Calculated properties

When triclinic Ga4PAsSb2 (space group P1, triclinic) is calculated with PET-OMat-S (machine-learned potential), the volume is 26.0 Å³/atom.
We ran DFT-LDA on hexagonal GaTe (space group P6_3/mmc, hexagonal) and found that its volume is 29.3 Å³/atom. In experiments on GaTe (C2/m), the volume is 29.94 Å³/atom (diffraction).
When tetragonal MgTiO3 (space group I4/mcm, tetragonal) is calculated with DFT (PBE), the volume is 10.6 Å³/atom. Experiment gives MgTiO3 (R-3) a volume of 10.25 Å³/atom (diffraction).
We ran DFT-LDA on monoclinic ScIn2AlO6 (space group Cm, monoclinic) (-2% (010) biaxial strain) and found that its volume is 11.1 Å³/atom.
We ran MACE-MPA-0 (machine-learned potential) on orthorhombic Hf2ZrGeO8 (space group C222, orthorhombic) and found that its volume is 13.5 Å³/atom.
When ZrTiO4 (space group P-4m2) (at 6 GPa) is calculated with PET-MAD-S 1.6 (machine-learned potential), the volume is 10.3 Å³/atom.
When zincblende GaN (space group F-43m, cubic) is calculated with AM05+SOC, the volume is 11.3 Å³/atom. As measured, GaN (P63mc) has a volume of 11.52 Å³/atom (diffraction).
We ran DFT (r2SCAN) on tetragonal FePd2PtNi4 (space group P4mm, tetragonal) and found that its volume is 12.6 Å³/atom.
We ran DFT (r2SCAN) on tetragonal Cu2HgCl4 (space group I-42m, tetragonal) and found that its volume is 24.0 Å³/atom.
When TiO2 (space group P3121) is calculated with DFT (PBEsol), the volume is 19.7 Å³/atom. Experimentally, TiO2 (P42/mnm) has a volume of 10.39 Å³/atom (300 K, diffraction).
When trigonal MgCd2S2Se (space group P3m1, trigonal) is calculated with MS2, the volume is 25.5 Å³/atom.
We ran DFT (PBEsol) on monoclinic Cr2VTe4 (space group C2/m, monoclinic) (-2% (001) biaxial strain) and found that its volume is 21.7 Å³/atom.
When WN (space group P63mc) is calculated with WC, the volume is 11.7 Å³/atom. Measurements on WN (P-6m2) find a volume of 10.23 Å³/atom (diffraction).
When AlBN2 (space group Cm) is calculated with PET-OMat-S (machine-learned potential), the volume is 8.8 Å³/atom.
When LiNbO3-type MgSiO3 (uniaxial strain ∥ [0001]: +3%) is calculated with DFT (PBE), the volume is 8.8 Å³/atom. Measurements on unstrained MgSiO3 (Pbca) find a volume of 10.40 Å³/atom (diffraction).
We ran DFT (PBEsol) on NbTi3Si8 (space group Pmm2) and found that its volume is 14.1 Å³/atom.
When W3CrO12 (space group Cm) (at 5 GPa) is calculated with DFT (PBEsol), the volume is 13.2 Å³/atom.
We ran DFT (PBE) on tetragonal NaBiSn2O6 (space group P4mm, tetragonal) (under an applied pressure of 4.5 GPa) and found that its volume is 13.5 Å³/atom.
We ran PW91 on ScInN2 (space group P4/mmm) (-3% uniaxial strain along [110]) and found that its volume is 12.2 Å³/atom.
When orthorhombic Sr2HfTiO6 (space group Amm2, orthorhombic) is calculated with DFT (PBEsol), the volume is 12.9 Å³/atom.
When w-BAs is calculated with r2SCAN+D3(BJ), the volume is 13.5 Å³/atom. As measured, BAs (F-43m) has a volume of 13.63 Å³/atom (diffraction).
When rhombohedral K4ZnP2 (space group R-3m, rhombohedral) (+0.5% (0001) biaxial strain) is calculated with SevenNet-l3i5 (machine-learned potential), the volume is 35.2 Å³/atom. As measured, unstrained K4ZnP2 (R-3m) has a volume of 34.53 Å³/atom (diffraction).
When TiF4 (space group I4/mmm) is calculated with PET-OMat-S+D3(BJ) (machine-learned potential), the volume is 12.8 Å³/atom.
We ran DFT (r2SCAN) on rocksalt ZrN (space group Fm-3m, cubic) (+2.4% (001) biaxial strain) and found that its volume is 12.5 Å³/atom. Experiment gives unstrained ZrN (Fm-3m) a volume of 11.99 Å³/atom (diffraction).